Computed values

tetragonal Ba2LaVO6 (I4/m)
functional: GGA-PBE
remark: doubtful
average electron effective mass: 0.99 m₀

monoclinic ZrCl4 (zirconium tetrachloride) (P2/c), [010], [001] shear strain component = +1.5%
functional: DFT-LDA
remark: doubtful
hole conductivity effective mass (directional harmonic mean): 1.367 m₀

tetragonal AgBiO2 (P4mm)
functional: SevenNet-l3i5+D3(BJ) (machine-learned potential)
cell volume per atom: 15.2 Å3/atom

BP (R3m)
functional: DFT-LDA
cell volume per atom: 15.4 Å3/atom
observed: BP (F-43m): volume = 11.68 Å³/atom (diffraction)

orthorhombic PAsO4 (Pnma), biaxially strained by -3% in the (100) plane, cell otherwise fixed
functional: rev-vdW-DF2
remark: doubtful
hole conductivity effective mass (directional harmonic mean): 2.829 m₀

tetragonal TlBiOSe (P4/mmm)
functional: r²SCAN
remark: doubtful
density of states N(E) averaged over approximately E_F ± 0.2 eV: 0.635 states/eV per atom
average v_F: 4.469 10⁵ m/s

Pb2SnCd2S5 (R3m)
functional: PET-MAD-S 1.6 (machine-learned potential)
C44: 29.27 GPa
ν_VRH: 0.334
polycrystalline longitudinal sound velocity: 3.833 km s⁻¹
transverse elastic wave velocity in the polycrystal: 1.915 km s⁻¹
Debye temperature from elastic constants: 223.2 K

orthorhombic PtNiSi2 (Pmc21), uniaxially strained by +3.6% along [010]
functional: CHGNet 0.3.0 (machine-learned potential)
strain energy per atom: 1.777 meV per atom
uniaxial stress (tension positive): 1.196 GPa

alpha-aluminum sulfide
functional: HSE06@PBE
theoretical direct gap E_g,dir: 4.298 eV
observed: band gap = 4.1 eV

Mn (Fm-3m)
functional: GGA-PBEsol
density: 8.813 g/cm3
mean NN distance: 2.446 Å
cell parameter a: 3.460 Å
average Mn-site bond length (12 nearest neighbors): 2.446 Å
observed: Mn (phase not stated): density = 7.3 g/cm³ (one of several solid forms)

tetragonal Pb2ZrTiO6 (PZT 50/50) (P4/mmm), Cmmm symmetry prior to relaxation
functional: GGA-PBE
formation energy from the elements: -2.37 eV/atom

orthorhombic NaCu2Br3 (Cmcm)
functional: MACE-MPA-0 (machine-learned potential)
formation energy from the elements: -0.78 eV/atom